{"compound": "Nb₆K₄O₁₇", "space_group": "Pna2₁", "method": "RPBE", "atomic volume [Å3/atom]": 17, "expt.": "volume = 15.55 Å³/atom (diffraction)"}
{"compound": "tenorite (CuO)", "method": "revPBE", "atomic volume [Å3/atom]": 11, "expt.": "volume = 10.13 Å³/atom (diffraction)"}